crystal	space group	case	measured	functional	result
RbCrCl3	Imma	-	-	r2SCAN+U+rVV10	formation energy from the elements -1.69 eV atom⁻¹
MnCrO3(OH)	P21	-	-	r2SCAN+U	formation energy from the elements -1.85 eV atom⁻¹
IrWB	Pnma	NM calculation	-	PBE	calculated electronic band gap 0.00 eV
CaBi2Se2S2	R-3m	-	-	r2SCAN	volume per atom 27.6 A^3/atom
PtMg2	I4/mcm	-	-	PBE	net magnetization 0.00 Bohr magnetons per atom
Be2AlSbO6	C2	-	-	r2SCAN	calculated electronic band gap 4.07 eV
KCl2	R-3m	-	-	r2SCAN	volume per atom 35.2 A^3/atom
CoMnSi	P4/nmm	-	CoMnSi (Pnma): volume 12.27 Å³/atom (diffraction)	r2SCAN	volume per atom 12.7 A^3/atom
LuPb2SbO6	R3	-	-	DD-r2SCANH with spin-orbit coupling	calculated electronic band gap 4.38 eV
Ag3CsS2	P63/mmc	-	-	HSEsol	calculated minimum direct band gap 2.36 eV; crystal density 4.16 g/cm³; ΔE vs. competing phases 37 meV/atom
Be2CaB2N4	P4/m	-	-	PBE	formation energy from the elements -0.90 eV atom⁻¹
YTi3Se	P4/nmm	-	-	optB86b-vdW	crystal density 5.52 g/cm³; ΔE vs. competing phases 91 meV/atom; total DOS at the Fermi energy 0.75 per eV per atom
Fe2MoO4	P4122	-	Fe2MoO4 (inverse spinel, Fd-3m): saturation moment per atom 0.0257 μB (0 K)	r2SCAN+U	maximum local magnetic moment 3.96 Bohr magnetons; saturation magnetic polarisation Js 0.29 T; E(lowest non-FM order) − E(FM) -107 meV per magnetic atom
IrZrP(10-11) surface	P-6m2	-	-	r2SCAN	γ_surf 1.34 J/m^2
beta-BiKS2	-	-	-	PBE	crystal density 4.65 g/cm³; ΔE vs. competing phases -68 meV/atom; atomization energy per atom 3.19 eV atom⁻¹
InI	Pm-3m	-	-	HSEsol	calculated electronic band gap 0.96 eV
RuLi3O4	I-43m	-	-	HSE06	calculated electronic band gap 2.71 eV
BiNpLi	P4/nmm	-	-	r2SCAN	volume per atom 26.3 A^3/atom
Co2Li2O5	P-1	-	-	r2SCAN+U	volume per atom 8.8 A^3/atom
NiMn3N	P4/mmm	transition: Curie	-	r2SCAN linear response, Monte Carlo	Curie temperature from linear-response exchange parameters 1093 K
CaSO4	Cmcm	-	formation enthalpy -1432.7 kJ/mol (anhydrous, 298 K)	PBE	formation energy from the elements -2.18 eV atom⁻¹
MnMg2LiO4	P4/mmm	-	-	r2SCAN+U	volume per atom 8.9 A^3/atom
UCrBa2O6	Fm-3m	-	-	r2SCAN+U	crystal density 7.61 g/cm³
cubic Cs3Sb	Fm-3m	-	-	r2SCAN+rVV10	formation energy from the elements -0.57 eV atom⁻¹